DFT results

- Mg2SiGeO6 (Cm), neutral Mg vacancy (6-fold site), 30-atom cell: PBE computed widest band gap in the vicinity of the Fermi level 2.880 eV, computed HOMO-LUMO gap 0.000 eV
- SnGe3O8 (Cmmm, no. 65): PBE0@PBE computed widest band gap in the vicinity of the Fermi level 3.331 eV, computed HOMO-LUMO gap 3.331 eV
- CoSbS (cobalt antimony sulfide) (P2_13, no. 198): PBE computed widest band gap in the vicinity of the Fermi level 0.694 eV, computed HOMO-LUMO gap 0.694 eV; vs measured: CoSbS (Pbca): band gap = 0.69 eV (undoped, from high-temperature resistivity, Arrhenius fit of resistivity)
- AlN (F-43m): PBE0@PBE computed widest band gap in the vicinity of the Fermi level 5.226 eV, computed HOMO-LUMO gap 5.226 eV; vs measured: band gap = 5.34 eV (zinc blende, indirect)
- TiO2 (titanium dioxide) (Pnma, no. 62), scandium atom occupying a titanium lattice site, site fraction 1/8: PBEsol computed widest band gap in the vicinity of the Fermi level 2.707 eV, computed HOMO-LUMO gap 0.000 eV; vs measured: undoped TiO2 (phase not stated): band gap = 3.0 eV (298 K)
- ZrTiO4 (zirconium titanate) (I-4m2, no. 119): PBEsol computed widest band gap in the vicinity of the Fermi level 2.227 eV, computed HOMO-LUMO gap 2.227 eV; vs measured: ZrTiO4 (alloy, Pbcn): band gap = 3.65 eV (diffuse reflectance at room temperature)
- CaSeO4 (calcium selenate) (I4_1/a, no. 88): HSE06@PBE computed widest band gap in the vicinity of the Fermi level 5.494 eV, computed HOMO-LUMO gap 5.494 eV
- HfSSe (P3m1, no. 156), tellurium atom occupying a sulfur lattice site (site 3 of 3), site fraction 1/12: HSE06@PBE computed widest band gap in the vicinity of the Fermi level 0.972 eV, computed HOMO-LUMO gap 0.972 eV
- BaSrZr2O6 (Imm2, no. 44), chlorine atom occupying an oxygen lattice site (site 2 of 3), doped with 16.7% chlorine: PBEsol computed widest band gap in the vicinity of the Fermi level 3.047 eV, computed HOMO-LUMO gap 0.000 eV
- ScAlN2 (R-3m, no. 166), neutral vacant scandium site, 28-atom simulation cell: PBEsol (remark: doubtful: the moment doesn't fit the electron count, so bands are partly filled on this k-mesh) computed widest band gap in the vicinity of the Fermi level 1.141 eV, computed HOMO-LUMO gap 0.000 eV
- anatase-type tin dioxide, bismuth atom occupying a tin lattice site, site fraction 1/10: revTPSS computed widest band gap in the vicinity of the Fermi level 1.090 eV, computed HOMO-LUMO gap 0.000 eV; vs measured: undoped SnO2 (P42/mnm): optical gap = 3.63 eV (powder, diffuse reflectance)
- GaAl5N6 (P31m), neutral O interstitial, 36-atom cell: HSE06@PBE computed widest band gap in the vicinity of the Fermi level 5.159 eV, computed HOMO-LUMO gap 5.159 eV
- LuNaSSe (I4_1md, no. 109): PBE0 computed widest band gap in the vicinity of the Fermi level 3.518 eV, computed HOMO-LUMO gap 3.518 eV
- In2Al3As5 (C2, no. 5), gallium atom occupying an aluminum lattice site (site 1 of 2), site fraction 1/9: HSE06@PBE computed widest band gap in the vicinity of the Fermi level 1.347 eV, computed HOMO-LUMO gap 1.347 eV
- InGaAlAs3 (Pmm2, no. 25), neutral vacant indium site (site 1 of 2), 24-atom simulation cell: revPBE computed widest band gap in the vicinity of the Fermi level 0.670 eV, computed HOMO-LUMO gap 0.000 eV
- NiZrF6 (Fm-3m, no. 225), indium atom occupying a nickel lattice site, site fraction 1/4: HSE06 (remark: doubtful: the moment doesn't fit the electron count, so bands are partly filled on this k-mesh) computed widest band gap in the vicinity of the Fermi level 4.827 eV, computed HOMO-LUMO gap 0.000 eV, total spin magnetic moment of the cell 5.25 μB, max. atomic spin moment ms 1.625 μB